KB5C (P4mm)
functional: r2SCAN
modulus of rigidity: 133 GPa
Young's modulus: 310 GPa

ordered NaMg2Ga0.5Al0.5Te4 (P1)
functional: r2SCAN+rVV10
ρ: 3.88 g/cm3
signed distance to the hull of all other phases (positive above): 39 meV per atom
cohesive energy Ec: 3.13 eV atom⁻¹

ScPt5Si (P4/mmm), (112) surface
functional: PBEsol
E_vac − EF: 5.17 eV

Pt2ZnGa (I4/mmm), (112) surface
functional: RPBE
DFT (RPBE) adsorption energy for H*: -0.17 eV

Sc2Ni3ZnSb3 (P3m1)
functional: r2SCAN+rVV10
ΔEf: -0.70 eV atom⁻¹

AgPaO3 (R-3c)
functional: r2SCAN
net magnetic moment μ: 0.00 μ_B/atom

ordered Sr0.5Ca0.5UO4 (P21/m)
functional: r2SCAN
theoretical Eg: 2.38 eV

RBBF (R32)
functional: DD-RSH-CAM with spin-orbit coupling
theoretical Eg: 11.38 eV
experiment: optical gap 8.18 eV (UV absorption edge)

LaCu2Al10 (Fmmm)
functional: r2SCAN
ρ: 4.09 g/cm3
signed distance to the hull of all other phases (positive above): 40 meV per atom
cohesive energy Ec: 3.88 eV atom⁻¹
DOS at the Fermi level: 0.40 per eV per atom

ordered BSe0.5S0.5 (P2/m)
functional: HSE06+D3
theoretical direct band gap: 2.80 eV
theoretical electronic band gap Eg with SOC included: 2.46 eV
ρ: 3.85 g/cm3
signed distance to the hull of all other phases (positive above): 18 meV per atom

GeWO4 (C2/m), start: r²SCAN
functional: G0W0 from r2SCAN
min. Eg^dir (G0W0, r2SCAN start): 1.70 eV
energy of the minimum direct gap above Eg in r²SCAN-based G₀W₀: 0.51 eV

CaHf4O9 (P-1)
functional: r2SCAN
cell volume per atom: 11.9 Å³ per atom

AgTaF8 (Pbcn)
functional: r2SCAN+rVV10
bulk elastic modulus: 24 GPa

Mg3Co2Ga7 (C2/c), (010) surface
functional: RPBE
remark: on (010), next to Co, Ga and Mg
dissociation barrier of adsorbed N2 (RPBE): 2.22 eV
dissociative adsorption barrier of gas-phase N2 (RPBE): 2.11 eV
final-state energy EFS for N2 dissociation (adjacent fragments, RPBE): 1.03 eV
RPBE transition-state energy for N2 dissociation: 2.11 eV

YWO4 (Cmmm)
functional: r2SCAN+U
maximum local magnetic moment: 0.44 Bohr magnetons
μ_0M_s: 0.00 T
energy of the lowest non-ferromagnetic order relative to the ferromagnetic state: -1 meV per magnetic atom

Ba4CeMn3(PO4)8 (C2/m)
functional: r2SCAN+U
remark: the magnetic order is undecided
maximum local magnetic moment: 2.64 Bohr magnetons
μ_0M_s: 0.05 T
energy of the lowest non-ferromagnetic order relative to the ferromagnetic state: -3 meV per magnetic atom

Pa2N3F (P42/mcm), V_N^0 center
functional: r2SCAN
total magnetic moment change ΔM upon vacancy formation: 0.00 Bohr magnetons

Li2Ca4SiTe3 (Pmmn)
functional: r2SCAN
ΔEf: -1.23 eV atom⁻¹

V2S3 (P21/m), (10-1) surface
functional: RPBE
*CO adsorption energy ΔE from RPBE: -0.48 eV

LiCd2Zn2AlS6 (P1)
functional: HSE06
theoretical Eg: 3.42 eV

La4AlN5 (Cmc21)
functional: r2SCAN+rVV10
ΔEf: -1.55 eV atom⁻¹

tin(IV) carbonate (P21/c)
functional: the RPA on the rivals' mixture (on r2SCAN's orbitals)
RPA energy relative to competing phases: 81 meV per atom

X2-LSO
functional: HSE06
theoretical Eg: 6.25 eV
experiment: optical gap 6.6 eV (8 K)

boron monosulfide (C2/m)
functional: HSE06
theoretical direct band gap: 3.60 eV

niobium(III) oxide (R-3c), (11-20) surface
functional: r2SCAN
surface energy: 0.70 J/m2

Ga8BiAs7 (F-43m)
functional: r2SCAN
cell volume per atom: 23.8 Å³ per atom

ordered V4Ge0.5Si4.5As3 (P4mm), (001) surface, slab: large
functional: RPBE
DFT (RPBE) adsorption energy for H*: -0.12 eV
DFT (RPBE) adsorption energy for S*: -0.96 eV
ΔE_H* − ΔE_S* (RPBE): 0.84 eV

Li2B3C3 (P63/mcm)
functional: r2SCAN
net magnetic moment μ: 0.00 μ_B/atom

Nb2FeNiSi2 (Pmc21), (102) surface
functional: r2SCAN
surface energy: 2.32 J/m2

MgNiCuSn (F-43m), (110) surface
functional: r2SCAN
ΔE_ads of undissociated H2 at the r²SCAN level: -0.16 eV

BaCuGa (I41md), (105) surface
functional: r2SCAN
surface energy: 0.61 J/m2

TaSbO4 (Cc)
functional: HSE06
theoretical Eg: 3.79 eV
experiment: TaSbO4 (phase not stated): band gap 3.7 eV (powder)